compound; space group; system; method; length of lattice vector a [angstrom]; lattice parameter c [angstrom]; ρ [g cm⁻³]; mean nearest-neighbour (NN) spacing [angstrom]; shortest Nb nearest-neighbour distance [angstrom]; distance from Nb to its farthest first-shell neighbor [angstrom]; expt.
NbMnSi; P-62m; under biaxial strain of -3% in the (0001) plane; DFT-PBEsol; 6.175; 3.604; 7.366; 2.432; 2.583; 2.884; unstrained NbMnSi (P-62m): a = 6.416, c = 3.553 Å (diffraction)